First-principles data

GeSb2Te4 [R-3m], Si substituting for Sb, 1 in 8 by PBEsol => unit-cell edge length a 4.192 Å, c-axis length 39.24 Å, average bond length at the dopant site (6 nearest neighbors) 2.891 Å, ΔV/V (per-atom volumes) -1.488 %
ZnTe [I4̄m2], with +1.5% equibiaxial strain applied parallel to (001) by PBEsol => unit-cell edge length a 4.356 Å, c-axis length 5.933 Å
SrAg4Sb2 [R-3m] by r2SCAN => unit-cell edge length a 4.749 Å, c-axis length 25.35 Å; vs observed: a = 4.74, c = 25.029 Å (trigonal CaCu4P2-type, hexagonal setting, X-ray diffraction)
Ge₇C [P3m1], Ga-on-Ge substitution (site 5 of 7), Ga doping level: 14.3% by PBEsol => unit-cell edge length a 3.762 Å, c-axis length 13.03 Å, average bond length at the dopant site (4 nearest neighbors) 2.439 Å, ΔV/V (per-atom volumes) -0.867 %